Computed values

Hf$_2$PdCu (space group P4/mmm), Mo$_\text{Hf}$ defect, 1 in 16
functional: DFT-PBEsol
electronic DOS in a window of about ±0.4 eV centered on the Fermi energy: 0.824 states/eV per atom

In$_6$PAs$_5$ (space group Cm)
functional: DFT (r2SCAN)
remark: doubtful: the gap is so narrow that the bands may be inverted
effective mass of electrons: 0.02 m_0

GaAl$_4$N$_2$As$_3$ (space group R3m), (11$\bar{2}$0)-oriented surface, 5.5 Å film
functional: hybrid DFT (HSE06)
remark: doubtful: the cells may differ in a second way, such as a distortion that only some of them made, so their differences needn't come from the stated change
computed smallest valence-to-conduction band gap at the same k-point: 1.254 eV

Cs$_2$Cd$_2$SPo$_2$ (space group C2/m), (010)-oriented surface, 9.4 Å film
functional: r2SCAN+rVV10
valence band maximum below the vacuum level: 4.8 eV

gamma-Ba$_4$Ta$_2$O$_9$ (space group P6$_3$/m), Ir$_\text{Ta}$ defect, 1 in 4
functional: DFT (r2SCAN)
substitutional energy: 8.9 eV

NbMoN (space group P4/nmm), (100)-oriented surface, 12.3 Å film
functional: hybrid DFT (HSE06)
work function φ: 3.7 eV

ZrCrGe (space group P$\bar{6}$2m), (10$\bar{1}$0)-oriented surface, 5.8 Å film
functional: PET-OMat-S (machine-learned potential)
surface energy: 2.0 J/m^2

Ag$_2$ZnGeTe$_4$ (space group I$\bar{4}$), Ga$_\text{Ge}$ defect, 1 in 4
functional: DFT-PBEsol
substitutional energy: -0.5 eV

tetragonal BiOBr (space group P4/nmm)
functional: r2SCAN+D3(BJ)
average volume per atom: 21 Å³/atom
observed: volume = 20.64 Å³/atom (diffraction)

Pb$_6$TeSe$_3$Br$_4$ (space group P1)
functional: optPBE-vdW
computed E$_g$: 1.2 eV

PdNi$_3$ (space group R$\bar{3}$m), (10$\bar{1}$0)-oriented surface, 5.2 Å film
functional: hybrid DFT (HSE06)
remark: doubtful: it includes the strain energy of another functional's geometry
surface energy: 1.6 J/m^2

Ca2Pd3AgAs4 (space group P-4m2), Mg substituting for Ag, 1 in 4
functional: r2SCAN+SOC
electronic DOS in a window of about ±0.4 eV centered on the Fermi energy: 0.338 states/eV per atom

Rh$_2$Co$_3$ (space group P$\bar{6}$m2), Ru$_\text{Rh}$ defect (next to 6 Co and 6 Rh), 25% Ru
functional: DFT-PBEsol
electronic DOS in a window of about ±0.4 eV centered on the Fermi energy: 1.213 states/eV per atom
spin polarisation of the electronic states near the Fermi level: -11.67 %
total magnetization of the cell: 9.254 μ_B
largest on-site spin moment: 1.655 μ_B

A15 V$_3$Sb (space group Pm$\bar{3}$n), Ge$_\text{Sb}$ defect, 1 in 8
functional: DFT-PBEsol
substitutional energy: -0.4 eV

Cu$_4$ZnCdGe$_2$S$_4$Te$_4$ (space group P1)
functional: mTASK
reciprocal of the direction-averaged inverse hole effective mass: 0.360 m_0

MgLa$_2$Zn$_3$Al$_4$ (space group C222), Ga$_\text{Al}$ defect (site 1 of 3), 1 in 12
functional: r2SCAN+SOC
remark: doubtful: it includes the strain energy of another functional's geometry
substitutional energy: -0.1 eV

SrAg$_2$Te$_2$ (space group C2/c), (010)-oriented surface, 8.8 Å film
functional: DFT (r2SCAN)
CBM depth below vacuum: 2.3 eV

Sc2SbBi (space group Pbcm), (100) surface, 8.3 Å film
functional: N12
remark: doubtful: it includes the strain energy of another functional's geometry
surface energy: 0.8 J/m^2

La3CoBi (space group R-3m), Ru substituting for Co, 1 in 7
functional: PET-OMat-S (machine-learned potential)
substitutional energy: -0.1 eV

MnRhSb (space group F$\bar{4}$3m), (110)-oriented surface, 6.4 Å film
functional: DFT-PBEsol
remark: doubtful
spin polarisation of the electronic states near the Fermi level: -12.13 %

BaNi3Ge2 (space group P63/mmc)
functional: r2SCAN+SOC
electronic DOS in a window of about ±0.4 eV centered on the Fermi energy: 0.614 states/eV per atom

Ti$_3$SiGe$_2$ (space group P6$_3$/mmc), Mn$_\text{Ti}$ defect (next to 6 Ge), 1 in 18
functional: DFT (r2SCAN)
electronic DOS in a window of about ±0.4 eV centered on the Fermi energy: 0.367 states/eV per atom
spin polarisation of the electronic states near the Fermi level: 5.48 %
total magnetization of the cell: 3.066 μ_B
largest on-site spin moment: 3.303 μ_B

CoPtNi3Al3 (space group P4mm)
functional: optB88-vdW
electronic DOS in a window of about ±0.4 eV centered on the Fermi energy: 0.674 states/eV per atom

Zr$_5$S$_8$ (space group R$\bar{3}$m), Te$_\text{S}$ defect (4-fold site), 1 in 32
functional: GFN1-xTB (tight binding)
remark: doubtful: it relaxed to a cell whose proportions differ from the given one's by over 8%
electronic DOS in a window of about ±0.4 eV centered on the Fermi energy: 2.388 states/eV per atom

Sc$_2$AsSe (space group R$\bar{3}$m)
functional: HISS
computed E$_g$: 0.0 eV

Hf2Zr2Al3 (space group Cmmm)
functional: LAK
electronic DOS in a window of about ±0.4 eV centered on the Fermi energy: 0.481 states/eV per atom

Ga$_2$Al$_3$N$_5$ (space group C2/m), (001)-oriented surface, 9.2 Å film
functional: hybrid DFT (HSE06)
mean distance to the closest neighbouring atom: 1.945 angstrom
height difference between the highest and lowest nuclei in the film: 8.273 angstrom
minimum interatomic distance: 1.850 angstrom

SrMgTiPt$_2$ (space group I$\bar{4}$m2), (100)-oriented surface, 8.5 Å film
functional: hybrid DFT (HSE06)
work function φ: 3.3 eV

VPd$_5$ (space group Cmmm)
functional: DFT-PBEsol
aggregate compressional wave velocity V$_P$: 5.284 km/s
speed of sound (shear waves, polycrystal): 2.660 km/s
θ$_D$ from the mean sound velocity: 366.6 K

As$_2$SSe$_2$ (space group P$\bar{1}$), Si$_\text{As}$ defect (next to 3 Se), 1 in 12
functional: rVV10
substitutional energy: 0.1 eV

SrMgAu2Ge2 (space group P-3m1), (11-20) surface, 4.4 Å film
functional: hybrid DFT (HSE06)
remark: doubtful: it includes the strain energy of another functional's geometry
surface energy: 0.8 J/m^2

LiCeCu$_2$P$_2$ (space group P$\bar{3}$m1)
functional: optPBE-vdW
electronic DOS in a window of about ±0.2 eV centered on the Fermi energy: 1.005 states/eV per atom
spin polarisation of the electronic states near the Fermi level: 84.65 %
largest on-site spin moment: 0.726 μ_B